{"formula": "SnGe7Te8", "sg": "R3m", "case": "neutral Ge vacancy", "xc": "r²SCAN+rVV10", "M_tot(with vacancy) − M_tot(pristine) [Bohr magnetons]": 0.00}
{"formula": "CaO2", "sg": "C2/c", "xc": "r²SCAN+rVV10", "E_f [eV per atom]": -2.2, "measured": "CaO2 (C11, I4/mmm): formation enthalpy = -652.7 kJ/mol (298.15 K)"}
{"formula": "SnZnLi2Se4", "sg": "I-4", "xc": "r²SCAN+rVV10", "volume per atom [Å^3/atom]": 24, "measured": "SnZnLi2Se4 (Pc): volume = 24.45 Å³/atom (296 K, diffraction)"}
{"formula": "ternary skutterudite Rh2Ge3Se3", "sg": "R-3", "case": "(0001) surface", "xc": "r²SCAN+rVV10", "E_surf [J m-2]": 1.1}
{"formula": "Na2Yb9Sn3O4", "sg": "Cmmm", "case": "(010) surface", "xc": "r²SCAN", "remark": "on (010), N next to Na and Yb, H to O", "final-state energy for NH3 dissociation onto adjacent sites (r2SCAN) [eV]": -0.49}
{"formula": "TiAl12", "sg": "R-3", "case": "(4-3-11) surface", "xc": "r²SCAN", "remark": "on (4−3−11), next to Al and Ti, at a higher saddle than the lowest, with the bond at 1.24 Å", "N2 dissociation TS energy (r2SCAN) [eV]": 0.30}
{"formula": "ScTe", "sg": "Fm-3m", "xc": "r²SCAN+rVV10", "E_f [eV per atom]": -1.3}
{"formula": "Sn16Mg15GeBP31", "sg": "P1", "xc": "r²SCANh", "volume per atom [Å^3/atom]": 24}